Simulation summary

| crystal | symmetry | system | experiment | theory | result |
|---|---|---|---|---|---|
| ZnGeCSe | I212121 | at 20 GPa | - | DFT (PBEsol) | average volume per atom 14 Å3/atom |
| ScCu₂ | I4/mmm, #139 | biaxially strained by -1.6% in the (001) plane | - | PBE+rVV10L | average volume per atom 15 Å3/atom |
| CdPbO2 | - | sheet, -1% biaxial strain in its plane | - | MS2 | conduction-band effective mass 0.73 m₀ |
| rhombohedral Sb | - | biaxially strained by +0.5% in the (0001) plane | unstrained Sb (R-3m): volume 29.99 Å³/atom (78 K, diffraction) | DFT (PBEsol) | average volume per atom 30 Å3/atom |
| Li3Pt | Fm-3m | - | - | DFT (PBEsol) | lowest zone-centre optic mode frequency (negative when imaginary) 202.9 cm^-1 |
| ordered MoSe₀.₅Te₁.₅ | P3m1, #156 | ε_[112̄0] = +2%, uniaxial | - | r2SCAN+rVV10 | average volume per atom 25 Å3/atom |
| Ca₂OsH₆ | Fm3̄m, #225 | - | - | HSE06@PBE | calculated lowest direct bandgap 4.048 eV |
| Mg2Ag3In3 | P-6m2 | - | - | PET-OMat-S (machine-learned potential) | lowest zone-centre optic mode frequency (negative when imaginary) 48.33 cm^-1 |